DFT results

compound & symmetry & system & method & calculated smallest direct gap [eV] & measured \\
\hline
NaZnHCl2 & Pmmm & at 10 GPa & GGA-PBE & 3.486 & - \\
NbOBr3 & C2/m & - & r²SCAN & 1.798 & - \\
MgZnO$_2$ & #141 & - & HSE06@PBE & 4.768 & MgZnO2 (alloy, P63mc): band gap = 4.5 eV (film) \\
ScAl3N4 & P3m1 & - & GGA-PBEsol & 2.968 & - \\
NaNbO3 & R3m & +3.6% biaxial strain in the (11-20) plane, other dimensions held & HSE06@PBE & 5.431 & unstrained NaNbO3 (Pbcm): smallest direct gap = 4.45 eV (295 K, spectroscopic ellipsometry) \\
SnSiO4 & P63mc & on the lattice of SiGeO4 & PBE0@PBE & 6.916 & - \\
MgZnSe$_2$ & #115 & - & GGA-PBEsol & 1.757 & - \\
kyanite (Al2SiO5) & P-1 & at 3 GPa & mBJ & 7.904 & Al2SiO5 (kyanite, P-1) at ambient pressure: band gap = 9.4 eV (300 K, normal-incidence specular reflectance) \\